compound; space group; case; measured; method; remark; result
tetragonal Ti2V2Mn(101); I4/mmm; film thickness 11.8 Å; -; DFT (PBEsol); -; density of states within about 0.2 eV of the Fermi energy 1.324 states/eV per atom
monoclinic SnMoSe4; Cm; -; -; r2SCAN+rVV10; -; E_f -0.31 eV per atom
tetragonal Rb2PdH4(100); P4_2/mnm; film thickness 8.7 Å; -; AM05; doubtful: it includes the strain energy of another functional's geometry; surface energy γ 0.18 J/m2
tetragonal RuAl8(100); I4/mmm; film thickness 12.6 Å; -; DFT (r2SCAN); -; density of states within about 0.2 eV of the Fermi energy 0.372 states/eV per atom
rhombohedral Hf3VFe8; R3m; neutral vanadium on the Hf site (next to 12 Fe and 4 Hf), 36-site supercell, all Δμ = 0 relative to the elemental phases; -; DFT (PBEsol); doubtful; energy of formation 1.03 eV
orthorhombic Ta3MoS6Se2; Imm2; Bi_{Ta} (next to 4 S and 2 Se), 1 out of 6; -; OFR2; doubtful: it includes the strain energy of another functional's geometry; substitution energy 4.99 eV
monoclinic Sr2ScRuO6; C2/m; -; Sr2ScRuO6 (P21/c): ordered moment 1.97 μB (for Ru, 3 K, neutron powder diffraction); HLE17; not the ground state; maximum site-projected spin moment 2.061 μB
trigonal RaAs2O6; P-31m; -; -; DFT (PBEsol); -; mean atomic volume 14.0 Å3/atom
brookite TiO2; Pbca; (010) surface, 9.2 Å film; -; DFT (r2SCAN); -; "average distance from each atom to its closest neighbor 1.855 Å; slab thickness d between the centres of the outermost atoms 8.819 Å; shortest interatomic distance 1.791 Å"
trigonal InGa2Al5N8; P3m1; neutral V_{N} (site 7 of 8), supercell of 64 atoms; -; DFT (PBEsol); doubtful; "total spin magnetic moment of the cell 0.500 μB; maximum site-projected spin moment 0.027 μB"
monoclinic SrHOBr(010); C2/m; film thickness 8.5 Å; -; HISS; -; E_vac − E_VBM 7.43 eV
monoclinic Hg2Zn3Te5(010); Cm; film thickness 8.8 Å; -; DFT (PBEsol); -; calculated bandgap 1.22 eV